First-principles data

formula & space group & case & functional & remark & calculated band gap E_g [eV] & observed \\
\hline
HfTiTe6 & P1, #1 & - & HSE06+D3(BJ) & - & 0.00 & - \\
Sc2Ni2Zn & Immm, #71 & - & HSE & - & 0.00 & - \\
Heusler VRu2Ga(110) surface & - & 8.4 Å thick layer & v2-sregTM & - & 0.00 & - \\
MnAl6Si2(10-10) surface & P-62m, #189 & 11.8 Å thick layer & GGA-PBEsol & - & 0.00 & - \\
Sn2BiSbSe5 & Cm, #8 & - & WC & - & 0.00 & - \\
Ba2Sr8Mg & C2/m, #12 & - & HSE12s & - & 0.00 & - \\
HgZnTe2(110) surface & I-42d, #122 & 11.1 Å thick layer & HSE12s & - & 1.76 & - \\
Sc2HfRu3 & P4/mmm, #123 & - & HSE & - & 0.00 & - \\
Ta2WMn(001) surface & Pmma, #51 & 8.8 Å thick layer & DFT-LDA & - & 0.00 & - \\
In5As2Sb3 & Imm2, #44 & - & HISS & - & 0.38 & InAs0.4Sb0.6 (alloy, F-43m): optical gap = 0.1 eV (298 K, approximate composition of gap minimum; may be raised by Moss-Burstein shift, optical absorption) \\
Co2Ge & Pnma, #62 & - & PBEsol+DMFT & - & 0.00 & Co2Ge (hexagonal, P63/mmc): band gap = 0 eV (metallic, no gap) \\
CsSbF4 & C2 & (100) surface, 3.8 Å film & HSE03 & - & 5.40 & - \\
CdCoOS & - & (100) slab, ≈11-Å-thick layer, indices in the ordered crystal's lattice basis & HSE & - & 0.00 & - \\
CoPt2Cu4 & Immm, #71 & - & GGA-PBEsol & - & 0.00 & - \\
Ni2CuAl(110) surface & Pmmm, #47 & 4.1 Å thick layer & HSE & - & 0.00 & - \\
PbSnSTe(010) surface & Cm, #8 & 4.3 Å thick layer & HSE & - & 1.86 & - \\
Ca2RhZn3 & - & (10-10) slab, approximately 9 Å thick, indexed in the ordered unit cell, with Ba on the outermost Ca sites & GGA-PBEsol & - & 0.00 & - \\
In2TeMoO8 & Cmmm & (010) surface, 3.5 Å film & r²SCAN+D3(BJ)-ATM & doubtful: the cell's symmetry or starting geometry may have kept it from a lower structure & 0.00 & - \\
Cs2PbF6(11-20) surface & P-3m1, #164 & 12.8 Å thick layer & HSE & - & 5.61 & - \\
MgNi5P2 & Immm & (010) surface, 15.9 Å film & r²SCAN & - & 0.00 & - \\
PbClI & P3m1, #156 & 2D sheet, thickness of 3 layers & MS0 & - & 2.84 & - \\
GeSb2Se2Te2(10-11) surface & R-3m, #166 & 3.5 Å thick layer & r²SCAN & - & 0.00 & - \\
BaPdSn3 & - & (100) slab, ~10 Å thick & GGA-PBEsol & - & 0.00 & - \\
alpha-Sr2VO4(100) surface & I4/mmm, #139 & 3.8 Å thick layer & r²SCAN+rVV10 & - & 0.00 & Sr2VO4 (I4/mmm): band gap = 0.2 eV (film, optical conductivity) \\